Calculations on Ba$_{2}$PbWO$_{6}$ [R$\bar{3}$, no. 148] with DFT (r2SCAN) yield a calculated E$_{g}$^dir of 2.32 eV and a calculated band gap with SOC of 2.07 eV.

Calculations on Si$_{2}$H(OH) [Cm, no. 8] with r2SCAN+rVV10 yield a ΔE$_{f}$ of -0.58 eV atom⁻¹.

With r2SCAN+rVV10, we obtain for Rb2TiBr6 [Fm-3m] a net spin moment of 0.00 Bohr magnetons per atom.

With DFT-PBE, we obtain for CeMo2P2 [I4/mmm] a ΔE$_{f}$ of -0.71 eV atom⁻¹.

With r2SCAN, for the best-conducting or the mean polarisation, we obtain for pyrite-type silicon diphosphide [Pa$\bar{3}$, no. 205] an E$_{pl}$ of the lowest plasmon mode (best-conducting or average polarization) of 0.64 eV.

Calculations on cotunnite-type lead bromide with r2SCAN+rVV10 yield a m$_{h}$* along the heaviest direction of 1.26 m_0, a vertical energy spacing from the valence band edge to the next band below of 0.00 eV, a minimum interband spacing to the next-higher band over near-edge electron states of 0.28 eV, a minimum energy spacing between the highest and second-highest valence bands near the band edge of 0.00 eV, a heavier-carrier mean m* of 1.01 m_0 and a mean effective mass ratio max(m$_{e}$*, m$_{h}$*)/min(m$_{e}$*, m$_{h}$*) of 1.54.

Calculations on Tl$_{4}$SnTeBr$_{4}$ [R3m, no. 160] with r2SCAN+rVV10 yield a density ρ of 6.51 g/cm3 and a cohesive energy of 2.88 eV atom⁻¹.

With vdW-DF3-opt2, we obtain for Ra$_{3}$Sn$_{2}$Te$_{2}$ [R$\bar{3}$m, no. 166] a net spin moment of 0.00 Bohr magnetons per atom.

With hybrid DFT (HSE06), we obtain for FeSbTe [P2$_{1}$/c, no. 14] a calculated E$_{g}$^dir of 1.30 eV.

Calculations on ZrVO$_{3}$(PO$_{4}$) [P$\bar{3}$, no. 147] with DFT (r2SCAN) yield a high-frequency dielectric constant ε$_{∞}$ of 3.14, a wavenumber of the softest optical phonon of 28 cm⁻¹, a maximum zone-center phonon frequency with LO-TO splitting of 1174 cm⁻¹, a largest principal refractive index of 1.77 and a largest principal Born effective charge of Zr of 7.57 e.

Calculations on K$_{2}$CuAs [Cmcm, no. 63] with HSE06 with spin-orbit coupling yield a minimum direct gap minus fundamental gap from HSE06 with spin-orbit coupling of 0.15 eV and a decrease in the HSE06 bandgap on including SOC of 0.00 eV.

Calculations on bismuth bromide [P2$_{1}$/c, no. 14] with HSE06+D3 yield a net spin moment of 0.00 Bohr magnetons per atom.

With r2SCAN, from the Fermi surface, we obtain for W$_{2}$Mn$_{2}$Al$_{11}$ [P$\bar{1}$, no. 2] an average unscreened plasma frequency of 1.76 eV.

Calculations on MgHgSn [P4mm, no. 99] with DFT (r2SCAN) yield a fraction of incident solar radiation absorbed by a flat surface of 15 %, a LSPR quality factor −ε′/ε″ (λ = 532 nm) of 1.91, a power reflection coefficient at 532 nm of 85 %, a visible light transmittance of a film 10 nm thick of 14 %, a polarised reflectance contrast ΔR at 532 nm of 2 points and an intermediate principal plasma energy normalized to the largest of 1.

With DFT (r2SCAN), we obtain for Th$_{2}$Co$_{2}$Sn [Cmmm, no. 65] a ΔE$_{f}$ of -0.35 eV atom⁻¹.

Calculations on Ta$_{5}$Se$_{2}$ [I4/mmm, no. 139] with vdW-DF3-opt2 yield a net spin moment of 0.00 Bohr magnetons per atom.

Calculations on zinc blende magnesium telluride with DFT (r2SCAN) yield a ΔE$_{f}$ of -1.06 eV atom⁻¹. Experimentally, MgTe (wurtzite (B4), P63mc) has a formation enthalpy of -208 kJ/mol (298 K).

With r2SCAN+D4, we obtain for LiHfON [Pmmn, no. 59] a cell volume per atom of 10.6 Å^3/atom.

With hybrid DFT (HSE06), we obtain for Na$_{2}$ZnSe$_{2}$ [Ibam, no. 72] a calculated bandgap of 2.94 eV. Experiment gives it a band gap of 2.9 eV (powder, diffuse reflectance).

Calculations on Rb$_{3}$AgO [P6$_{3}$/mmc, no. 194] with hybrid DFT (HSE06) yield a calculated bandgap of 1.92 eV.

Calculations on K$_{3}$CuAu$_{2}$As$_{2}$ [C2/m, no. 12] (gap: HSE06, wavelength: 589, thickness: 500) with r2SCAN with spin-orbit coupling, by independent particles and with the shift to HSE06's gap, where absorption reaches 1 per μm yield an optical absorption edge (taken at α = 1 μm⁻¹, SOC included) of 1.28 eV.

Calculations on Fe3GeTe2 [P63/mmc] with r2SCAN+rVV10 yield a density ρ of 7.05 g/cm3, an E$_{hull}$ (compound itself excluded from the hull) of 18 meV atom⁻¹, a cohesive energy of 4.05 eV atom⁻¹ and a DOS(E$_{F}$) of 0.38 per eV per atom. As measured, it has a density of 7.3 g/cm³ (hexagonal, calculated from X-ray cell).

Calculations on LiAgO [Cmme, no. 67] with DFT (r2SCAN) yield a calculated bandgap of 1.31 eV.

Calculations on CdAsS$_{3}$ [C2/m, no. 12] with r2SCAN+rVV10 yield a lowest zone-centre optical mode frequency of 30 cm⁻¹ and a maximum zone-center phonon frequency with LO-TO splitting of 444 cm⁻¹.